DFT results

AM05 run on Ti₂AlN MAX phase finished: bulk modulus K = 167 GPa; vs observed: bulk modulus 169 GPa (powder, synchrotron X-ray diffraction in a diamond anvil cell to about 50 GPa)
HSEsol run on α-NbO2 (I41/a) finished: bulk modulus K = 260 GPa; vs observed: bulk modulus 234.19 GPa (tetragonal, 296 K, isothermal, Hill average from single-crystal constants, ultrasonic pulse)
r²SCAN run on paraelectric cesium dihydrogen phosphate finished: bulk modulus K = 24 GPa
BEEF-vdW run on beta-HfB₂O₅ finished: bulk modulus K = 218 GPa; vs observed: bulk modulus 223 GPa (single crystal, synchrotron single-crystal X-ray diffraction in a diamond anvil cell)
vdW-DF-cx run on potassium magnesium carbonate (R-3m) finished: bulk modulus K = 58 GPa; vs observed: bulk modulus 57 GPa (single crystal, synchrotron single-crystal XRD in a diamond-anvil cell)
r2SCANh, Reuss's bound, as under hydrostatic pressure run on BaFeSi₄O₁₀ (P4/ncc) finished: bulk modulus K = 85 GPa; vs observed: bulk modulus 62 GPa (gillespite I (tetragonal), single crystal, isothermal, static compression)
BLYP run on NbRh3 (Pm-3m) finished: bulk modulus K = 220 GPa
AM05 run on NH4Cl (P-43m) finished: bulk modulus K = 23 GPa; vs observed: NH4Cl (solid, Pm-3m): bulk modulus 17.8 GPa (298 K, adiabatic)